Q: What does WC give for C2 N3 Zr5 (C2/m) (+5.4% shear strain between [010] and [100])?
A: The density of states N(E) averaged over approximately EF ± 0.2 eV is 0.250 states/eV per atom.

Task: estimate the PBEsol result for B2 RuTa.
Answer: ρ 15.12 g cm⁻³, mean nearest-neighbour distance 2.720 Å, cell parameter a 3.141 Å and average of the 8 shortest interatomic distances from the Ta site 2.720 Å
In the lab, it shows a = 3.187 Å (diffraction). In the lab, RuTa (L1_0, P4/mmm) shows a density of 14.83 g/cm³.

Task: estimate the SCAN result for a two-dimensional crystal of molybdenum disulphide (+0.5% uniaxial strain in its plane, at right angles to a shortest lattice vector).
Answer: electron affinity 4.46 eV

Task: estimate the PBEsol result for Cs3Bi2 (C2/c).
Answer: density of states N(E) averaged over approximately EF ± 0.2 eV 1.167 states/eV per atom

Q: What does CHGNet 0.3.0 (machine-learned potential) give for Al1 La2 Mn1 O6 (P4/mmm) (remark: without LO-TO splitting)?
A: The maximum zone-center phonon frequency (no LO-TO splitting) is 636 cm-1.

Task: estimate the HSE06 result for InAl2P3 (P3m1).
Answer: computed minimum vertical band gap 2.539 eV

Q: What does PBE give for VTiCN (P4/mmm) (+3.6% shear strain between [001] and [110])?
A: The density of states N(E) averaged over approximately EF ± 0.2 eV is 0.562 states/eV per atom, the Fermi velocity averaged over the Fermi surface is 4.648 10⁵ m/s, the strain energy per atom is 7.391 meV/atom and the τ_shear is 6.938 GPa.

Q: What does SevenNet-0 (machine-learned potential) give for Hf2 Mg1 O5 (Cmcm) (-0.8% uniaxial strain along [010])?
A: The average volume per atom is 13.5 Å^3/atom.

Task: estimate the SevenNet-0 (machine-learned potential) result for CoSi (Fm-3m).
Answer: energy relative to the P213 phase 535.5 meV/atom

Task: estimate the PBEsol result for O9 Pb3 Ru2 Sn1 (P4/mmm) (+2% biaxial strain in the (100) plane).
Answer: average volume per atom 13.0 Å^3/atom

Task: estimate the PBE+D3(BJ) result for As2 F2 Sb1 Ta1 (P-6m2).
Answer: ΔEf -0.76 eV per atom

Q: What does PW91 give for FeNi (P4/mmm) (on the lattice of FePt)?
A: The magnetic moment per atom is 1.75 Bohr magnetons per atom.
Experiment gives unstrained Fe0.5Ni0.5 (alloy, Fm-3m) a saturation moment per atom of 1.56 μB (single crystal, 300 K, disordered, volume magnetization).

Q: What does PBE give for As1 Ga4 P3 (Cm) (+3% uniaxial strain along [010])?
A: The longest center-to-vertex distance in the P coordination polyhedron is 2.430 Å and the mean strain normal to the load axis is -0.640 %.

Q: What does GFN1-xTB (tight binding) give for Si5 Sn1 (Imm2)?
A: The wavenumber of the lowest-lying optical phonon at the Brillouin zone centre (negative if imaginary) is 74.25 cm-1.

Task: estimate the r2SCAN+D3(BJ)-ATM result for rock-salt MgS (Fm-3m).
Answer: relative permittivity εr (electronic contribution, averaged over directions) 4.902
When it is measured, the electronic permittivity is 5.11 (rock-salt).

Task: estimate the HSE06@PBE result for Mg1 O3 Zn2 (P3m1) (-1% biaxial strain in the (0001) plane).
Answer: computed VBM–CBM gap 3.10 eV
When Mg1 O3 Zn2 (alloy, P63mc) is measured, the band gap is 3.99 eV (film, optical transmission).

Q: What does PBE give for Ge2 Si1 Sn1 (P3m1) (-0.8% biaxial strain in the (0001) plane)?
A: The strain energy per atom is 1.460 meV/atom and the ⟨σ∥⟩ (tension positive) is -1.087 GPa.

Task: estimate the PBEsol result for InGaSe3 (C2/m).
Answer: ρ 5.133 g cm⁻³, mean nearest-neighbour distance 2.493 Å, cell parameter a 14.28 Å, b 3.815 Å, c-axis length 12.15 Å and β (conventional cell) 124.5 deg

Q: What does PBEsol give for Al3 In1 O6 (Cm) (+1.6% biaxial strain in the (001) plane)?
A: The average volume per atom is 10.2 Å^3/atom.

Task: estimate the r2SCAN+rVV10 result for C1 F1 K1 Mn1 O3 (P-6m2) (remark: not the ground state).
Answer: directional harmonic mean hole mass ⟨1/mh*⟩⁻¹ 2.127 m_0 and max. atomic spin moment ms 4.620 Bohr magnetons

Task: estimate the PBEsol result for As1 In3 N1 P1 (P3m1).
Answer: density of states N(E) averaged over approximately EF ± 0.2 eV 0.120 states/eV per atom

Q: What does PBE give for MnFePt2 (Pmmm) (remark: not the ground state)?
A: The magnetic moment per atom is 1.89 Bohr magnetons per atom.

Q: What does PBEsol give for κ-AlCo3C (Pm-3m) (on the lattice of MgCo3C)?
A: The mean nearest-neighbour distance is 2.019 Å and the average of the 12 shortest interatomic distances from the Al site is 2.637 Å.

Q: What does PBEsol give for Ga3 In1 O6 (R3)?
A: The average volume per atom is 10.4 Å^3/atom.